Simulation summary

According to r2SCAN+rVV10, VAs₂ (vanadium diarsenide) (Immm) has a volume of 16.1 Å³ per atom. At the r2SCANh level, Na2Cd4S5 (P3m1) shows a volume of 23.9 Å³ per atom. At the r2SCAN level, HfLi₄O₃F₂ (Immm) shows a volume of 9.2 Å³ per atom. According to r2SCAN, Al₅CoZr (P4/mmm) has a volume of 15.9 Å³ per atom. At the r2SCAN level, GaY₂LaO₆ (P2₁) shows a volume of 13.0 Å³ per atom. At the r2SCAN level, Mn3Sb2As (Cmcm) shows a volume of 20.1 Å³ per atom. According to r2SCAN, Sn₉Rb₄ (I4mm) has a volume of 42.0 Å³ per atom. According to r2SCAN+D4, LiOH·H₂O (Cmc2₁) has a volume of 7.4 Å³ per atom. Experimentally, LiH3O2 (C2/m) has a volume of 7.59 Å³/atom (diffraction). According to r2SCAN+rVV10, Co₃Li₃Te₂O₁₂ (P-1) has a volume of 9.6 Å³ per atom. According to PBE, FeSc₃C₄ (Immm) has a volume of 11.2 Å³ per atom. In experiments on FeSc3C4 (Immm), the volume is 11.16 Å³/atom (293 K, diffraction). At the r2SCAN level, Ti₇C₂O₃N₂ (R-3m) shows a volume of 9.8 Å³ per atom. At the r2SCAN level, Pd₄Ca₃As₄ (Pmmm) shows a volume of 20.1 Å³ per atom.